formula & space group & case & functional & remark & result & lab value \\
\hline
Mn4Sm2Ba2O11 & #3 & - & r²SCAN & - & volume 12.5 Å^3/atom & - \\
CoWB & #62 & - & r2SCAN, at 300 K with vibrations & - & r2SCAN volume at room temperature including vibrational effects 10.16 Å^3/atom & volume = 10.20 Å³/atom (diffraction) \\
MnAl2Si & P63/mmc & - & r²SCAN & - & rigidity modulus 86 GPa; elastic modulus 211 GPa & - \\
Mo2Nb2BaK3O12 & #43 & - & GGA-PBEsol & - & bulk modulus K 196 GPa & - \\
ZrTi3Mn8 & P3m1 & (01-11) surface, no spin & GGA-PBEsol & - & surface energy per unit area 3.25 J/m^2 & - \\
AgTeOF5 & #15 & - & r²SCAN & - & mass density 4.70 g cm⁻³; cohesive energy per atom 3.29 eV per atom & - \\
Sc2GeSe5 & C2/m & - & r2SCAN+rVV10 & - & formation energy per atom -1.32 eV per atom & - \\
Hf2AgBO6 & #14 & - & r²SCAN & - & formation energy per atom -2.87 eV per atom & - \\
MgRu2O5 & Pmn21 & - & r²SCAN & - & volume 10.3 Å^3/atom & - \\
VAl2BO6 & #62 & - & r2SCAN+U & - & formation energy per atom -3.01 eV per atom & - \\
r-boron monosulfide & - & - & r2SCAN+rVV10 & - & volume 13.7 Å^3/atom & - \\
BeWB & #194 & - & r²SCAN & - & mass density 12.22 g cm⁻³; energy above the convex hull of competing phases 60 meV atom⁻¹; cohesive energy per atom 6.27 eV per atom; DOS(EF) 0.26 per eV per atom & - \\
Gd5Ru2O12 & C2/m & - & a test of r2SCAN's magnetic order (no splitting calculated) & not an altermagnet & average altermagnetic spin splitting (HSE06) 0.000 eV & - \\
Rh3WAs5 & #62 & - & r2SCAN+rVV10 & - & formation energy per atom -0.36 eV per atom & - \\
AmPuTh8La5 & #156 & - & r2SCAN+rVV10 & the magnetic order is undecided & maximum magnetic moment on an individual atom 7.05 μB; μ_0M_s 0.00 T; magnitude of the spin polarization at the Fermi level 0.00 %; E(lowest non-FM order) − E(FM) -48 meV per magnetic atom & - \\
MoMgO & #46 & - & r²SCAN & - & net spin moment 0.07 μB per atom & - \\
In2GeS5 & Imm2 & - & r2SCAN+rVV10 & - & formation energy per atom -0.56 eV per atom & - \\
Si2O3F2 & P321 & (0001) surface & r²SCAN & - & valence band maximum below the vacuum level 9.69 eV & - \\
Zn3Bi & R-3m & - & r2SCAN+rVV10 & - & formation energy per atom 0.15 eV per atom & - \\
IrSnS4 & #6 & - & r2SCAN+rVV10 & - & calculated Eg 0.21 eV & - \\
Ca3Cr2O7 & Cmc21 & u: 3.2, j: 0.47, bands: r2scan, kelvin: 600 & r2SCAN+DMFT on the frontier bands at 600 K with U = 3.2 eV and J = 0.47 eV & - & instantaneous local moment √⟨m_z²⟩ from DMFT for the frontier bands 1.98 μB & - \\
SrTh2H6 & P-3m1 & (01-11) surface & r²SCAN & - & workfunction 2.41 eV & - \\
Mn2Al & Fd-3m & - & GGA-PBEsol & - & rigidity modulus 84 GPa; elastic modulus 223 GPa & - \\
CaCO3 & P212121 & - & an optimally tuned hybrid (PBE-based) & - & calculated direct–fundamental bandgap difference (optimally tuned hybrid functional) 0.25 eV; tuned short-range exact-exchange admixture 34.2 %; Wannier spread Ω of the orbital used for tuning 1.01 Å² & - \\
Mo2YN5 & #123 & - & r²SCAN & - & volume 13.9 Å^3/atom & - \\
Ti2NiLa4N7 & #131 & double counting: fixed, bands: r2scan, kelvin: 600 & r2SCAN+DMFT at 600 K with a fixed double counting, paramagnetic & - & DMFT gap in the paramagnetic phase 0.0 eV; largest persistent on-site moment along one axis in the paramagnetic DMFT solution 0.40 μB; largest single-axis instantaneous local moment from dynamical mean-field theory 1.08 μB & - \\
Au4V & #87 & (301) surface plane & r²SCAN & - & surface energy per unit area 1.20 J/m^2 & - \\
Ca3Co2O5 & R-3m & - & r2SCAN+U & the magnetic order is undecided & maximum magnetic moment on an individual atom 2.65 μB; μ_0M_s 0.00 T; E(lowest non-FM order) − E(FM) 0.0 meV per magnetic atom & - \\
Co2Fe & #139 & - & r²SCAN & - & net spin moment 2.19 μB per atom & - \\
Al22NaAs13Te14 & #216 & (111) surface plane & r²SCAN & may be polar & surface energy per unit area 0.83 J/m^2 & - \\
AgYOTe & #129 & (102) surface plane & r²SCAN & - & surface energy per unit area 0.57 J/m^2 & - \\
Al7In5Be6Si6N24 & #1 & (110) surface plane & r²SCAN & may be polar & surface energy per unit area 1.95 J/m^2 & - \\